First-principles data

Crystal & Space group & System & Functional & Computed widest gap near the Fermi level [eV] & Computed gap between filled and empty levels [eV] & expt. \\
\hline
Ge$_3$Si & Cmcm & Ga-on-Ge substitution (next to 4 Ge), 1-in-24 replacement & r2SCAN+rVV10 & 0.344 & 0.000 & - \\
chalcopyrite silver aluminum ditelluride & - & - & DD-RSH-CAM & 2.363 & 2.363 & band gap = 2.2 eV (chalcopyrite) \\
dizinc titanate (Zn$_2$TiO$_4$) & Fd-3m & neutral Ti monovacancy, 28 atoms/cell & r2SCAN meta-GGA & 2.141 & 0.000 & undoped Zn2TiO4 (cubic inverse spinel, Fd-3m): optical gap = 3.44 eV (direct Tauc plot, phase assigned within multiphase powder, diffuse reflectance Tauc plot) \\
dimagnesium silicate (Mg$_2$SiO$_4$) & P-3m1 & Sn-on-Si substitution, 25% Sn-doped & HISS & 6.202 & 6.202 & undoped Mg2SiO4 (forsterite, olivine, Pnma): band gap = 8.8 eV (approximate) \\
K$_2$Sn$_2$S$_5$ (potassium tin sulfide) & C2/c & Se-on-S substitution (site 1 of 3), 1-in-20 replacement & HSE03 & 2.187 & 2.187 & undoped K2Sn2S5 (monoclinic, C2/c): band gap = 2.36 eV \\
beta-MoSi2 & P6222 & Sn substituting for Si, 5.56% Sn & HSE06 hybrid DFT & 0.463 & 0.463 & - \\
chalcopyrite magnesium silicon arsenide & - & Ir-on-Mg substitution, 1-in-10 replacement & r2SCAN meta-GGA & 0.624 & 0.000 & undoped MgSiAs2 (I-42d): optical gap = 1.83 eV (at an unstated temperature) \\
MgHgSe$_2$ (magnesium mercury selenide) & P2$_1$/m & Li-on-Hg substitution, 12.5% Li-doped & r2SCAN meta-GGA & 0.830 & 0.000 & - \\